Calculated properties

When unstrained C (P63/mmc) is measured, the volume is 8.82 Å³/atom (diffraction). LDA predicts that graphite (C) [No. 194] (+1.5% biaxial strain in the (0001) plane) has a volume of 8.9 Å^3/atom.
In the lab, LiF (Fm-3m) shows a volume of 8.17 Å³/atom (diffraction). PBE gives LiF [Fm-3m] a volume of 8.4 Å^3/atom.
Experiment gives unstrained BaTe (Fm-3m) a volume of 42.62 Å³/atom (diffraction). r2SCAN predicts that NaCl-type BaTe (-0.75% uniaxial strain along [001]) has a volume of 44.0 Å^3/atom.
When unstrained LaH2 (Fm-3m) is measured, the volume is 15.00 Å³/atom (diffraction). r2SCAN predicts that fluorite-type LaH2 [No. 225] (+3% biaxial strain in the (001) plane) has a volume of 15.6 Å^3/atom.
PBEsol predicts that Sc2GaN3 [P-3m1] has a volume of 10.6 Å^3/atom.
EAM (force field) predicts that beta-CoAl (+0.75% biaxial strain in the (111) plane) has a volume of 13.2 Å^3/atom.
r2SCAN predicts that TiGa2 [No. 191] has a volume of 15.5 Å^3/atom.
PBEsol predicts that Hf3CN2 [No. 164] has a volume of 11.7 Å^3/atom.
Experimentally, unstrained SiO2 (P3221) has a volume of 12.55 Å³/atom (diffraction). BKS (force field) gives beta-cristobalite SiO2 [I-42d] (-1.5% biaxial strain in the (110) plane) a volume of 16.4 Å^3/atom.
Experimentally, Ti (P63/mmc) has a volume of 17.66 Å³/atom (diffraction). LDA gives Ti [Fm-3m] a volume of 16.0 Å^3/atom.
In the lab, Rh (Fm-3m) shows a volume of 13.75 Å³/atom (diffraction). PBEsol gives face-centered cubic Rh a volume of 13.5 Å^3/atom.
GFN1-xTB (tight binding) gives GaAl2P3 [No. 119] (+1.6% uniaxial strain along [001]) a volume of 21.9 Å^3/atom.